First-principles data

Formula	Symmetry	Case	measured	Theory	Remark	Result
orthorhombic NiAu$_2$CuSn$_2$	No. 71	ε = +2.25% along [001], all other strain components zero	-	r2SCAN meta-GGA	without LO-TO splitting	highest phonon wavenumber at q = 0 (without LO–TO splitting) 175 cm-1
CdSnPAs	R3m	-	-	DFT-LDA	-	density of states N(E) averaged over approximately E$_F$ ± 0.2 eV 0.100 states/eV per atom
Ag2IrNiCu2Al2	P-4m2	-	-	PET-OMat-S (machine-learned potential)	-	G$_H$ 34.55 GPa; Young's modulus (Voigt–Reuss–Hill average) 95.80 GPa; elastic tensor component C$_{11}$ 179.6 GPa; elastic tensor component C$_{12}$ 105.5 GPa; elastic tensor component C$_{13}$ 133.4 GPa; elastic tensor component C$_{33}$ 162.6 GPa
hexagonal AgScO$_2$	No. 194	-	-	vdW-DF3-opt2	-	V/N 14 Å3/atom
B20 cobalt monosilicide	-	-	bulk modulus = 207 GPa	r2SCAN meta-GGA	-	bulk modulus B 247 GPa
OsTlOCl4	C2/m	-	-	rVV10	-	V/N 22 Å3/atom
trigonal TiReSSe$_3$	No. 156	-	-	rVV10	-	lowest optical phonon frequency at Γ (imaginary shown as negative) 29.76 cm-1
Pt2Mo-type MoNi2	Immm	-	-	PET-MAD-S 1.6 (machine-learned potential)	without LO-TO splitting	highest phonon wavenumber at q = 0 (without LO–TO splitting) 266 cm-1